Computed values

BiYCaSe₄(10-1) (P2/m, no. 10) was studied in r2SCAN meta-GGA, where its surface energy equals 0.43 J/m2.
Within r2SCAN meta-GGA, Pt₇Ti (I4/mmm, no. 139) is found to have a bulk modulus of 260 GPa.
The (001) surface of Mg2V2O7 (P-1) was studied in r2SCAN meta-GGA, where its ionization energy equals 7.38 eV.
Within HSE06+D3, 4H-tin(IV) sulfide is found to have a theoretical least direct gap of 2.37 eV, a density of 4.64 g/cm³ and an energy above competing phases of -81 meV/atom. In experiments on SnS2 (CdI2 type (C6), P-3m1), the smallest direct gap is 2.88 eV (direct transition, optical absorption). In experiments on SnS2 (α), the density is 4.5 g/cm³.
RuLa₃Ge₃ (Cmcm, no. 63) was studied in r2SCAN meta-GGA, where its energy of formation equals -0.78 eV/atom.
BeHgSe₂ (P-4m2, no. 115) was studied in r2SCAN meta-GGA, where its electronic permittivity by r2SCAN equals 8.07.
Within r2SCAN meta-GGA, the (0001) surface of Y3Zr2N4 (P-3m1) is found to have a work function of 4.06 eV.
LuLaO₂(10-14) (R-3m, no. 166) was studied in r2SCAN meta-GGA, where its surface energy equals 1.01 J/m2.
Within r2SCAN meta-GGA, PdOsNb₆(211) (I4/mmm, no. 139) is found to have a surface energy of 2.59 J/m2.
Within HSE06 hybrid DFT, BaSrTi₂O₆ (BST50) (P4/mmm, no. 123) is found to have a theoretical least direct gap of 3.52 eV, a density of 5.68 g/cm³ and an energy above competing phases of 6 meV/atom. Experiment gives BaSrTi2O6 (alloy, Pm-3m) a smallest direct gap of 3.96 eV (film, optical transmittance).
Ac2SnTe (R-3m) (no spin) was studied in r2SCAN+rVV10, where its volume equals 39.3 Å³/atom.
Zr7MoN8 (Fm-3m) was studied in r2SCAN+rVV10, where its shear modulus equals 164 GPa and its Young's modulus equals 409 GPa.
Within r2SCAN meta-GGA, NiCo₇Si₁₆ (Fm-3m, no. 225) is found to have a shear modulus of 81 GPa and a Young's modulus of 214 GPa.
Within a learned potential, on slabs that it relaxed and DFT didn't, Sc₆AsS₃ (P2₁/m, no. 11) is found to have a mean surface energy of the equilibrium shape, from slabs that a learned potential relaxed and DFT didn't of 1.20 J/m², a share of the equilibrium shape on its main form of face, from slabs that a learned potential relaxed and DFT didn't of 14 %, a flatness of the equilibrium shape, from slabs that a learned potential relaxed and DFT didn't of 1.02, an elongation of the equilibrium shape, from slabs that a learned potential relaxed and DFT didn't of 1.02 and a sphericity of the equilibrium shape, from slabs that a learned potential relaxed and DFT didn't of 0.94.
Ta₃B₂ (P4/mbm, no. 127) was studied in r2SCAN, for its lowest face, where its surface energy equals 3.26 J/m² and its work function equals 4.45 eV.
Within HSE06 hybrid DFT, La2SF4 (P-3m1) is found to have a theoretical least direct gap of 5.44 eV, a theoretical band gap with spin-orbit coupling of 5.00 eV, a density of 4.16 g/cm³ and an energy above competing phases of 338 meV/atom.
Zn₄CdS₅ (P3m1, no. 156) was studied in G₀W₀@r2SCAN, where its theoretical band gap by G0W0 equals 2.85 eV. Experiment gives Zn4CdS5 (alloy, F-43m) a band gap of 3.25 eV (film, 190 nm, optical absorption).
Ir₇Cr (Fm-3m, no. 225) was studied in r2SCAN meta-GGA, where its largest atomic moment equals 2.61 μB, its magnetisation equals 0.20 T, its size of the spin polarisation at Fermi level equals 19 % and its lead of parallel spins over the best other order equals 37 meV per magnetic atom.
Within r2SCAN+D4, Bi₂AgF₁₂(10-1) (P-1, no. 2) is found to have a surface energy of 0.24 J/m2.
Ca₂K₂Si₂O₇ (P6₃/mcm, no. 193) was studied in r2SCAN meta-GGA, where its net moment equals 0.00 μB/atom.
Within r2SCAN meta-GGA, K3Nb(O2)4 (I-42m) is found to have a density of 3.12 g/cm³, an energy above competing phases of 96 meV/atom and a cohesive energy of 4.16 eV/atom.
AgLa₄Te₃ (P2/c, no. 13) was studied in r2SCAN+rVV10, where its net moment equals 0.00 μB/atom.
Gd2ZrO5 (P21/c) was studied in r2SCAN+U ΔSCF, scaled to measurement, where its estimated energy of Ce³⁺'s lowest 4f-5d absorption equals 2.85 eV.
Within HSE06 hybrid DFT, trigonal tellurium is found to have a theoretical band gap of 0.60 eV. In the lab, it shows a band gap of 0.33 eV (hexagonal).
The Rh_Ta defect in ferroelectric lithium tantalate (R3c, no. 161) was studied in the study of a defect (r2SCAN, against HSE06's band edges), where its defect's formation energy in mid-gap, under the growth that favours it equals 1.16 eV.
In₃Ru (P4₂/mnm, no. 136) was studied in HSE06 hybrid DFT, where its theoretical band gap equals 0.56 eV.
MgCuCsS₂ (I-4m2, no. 119) was studied in HSE06 hybrid DFT, where its theoretical band gap equals 3.08 eV.
Within r2SCAN meta-GGA, the (010) surface of Ta2O5 (Pmmn) is found to have an adsorption energy of whole H2 in r2SCAN of -0.13 eV.
Within r2SCAN+rVV10, Cs2Ag2ZrTe4 (C222) is found to have an energy of formation of -0.94 eV/atom.
Within r2SCAN meta-GGA, the (310) surface of Ba4As3 (I-43d) is found to have a surface energy of 0.45 J/m2.
Within G₀W₀@r2SCAN (with r2SCAN's spin-orbit coupling added), BiLiBr₄ (C2/m, no. 12) is found to have a theoretical least direct gap by G0W0 with spin-orbit coupling of 3.47 eV and a theoretical excess of the least direct gap over the band gap by G0W0 with spin-orbit coupling of 0.14 eV.
The v_Se⁰ defect in Cu₂ZnSiSe₄ (copper zinc silicon selenide) (I-4, no. 82) was studied in r2SCAN+rVV10, where its change of the net moment by a vacancy equals 0.00 μB.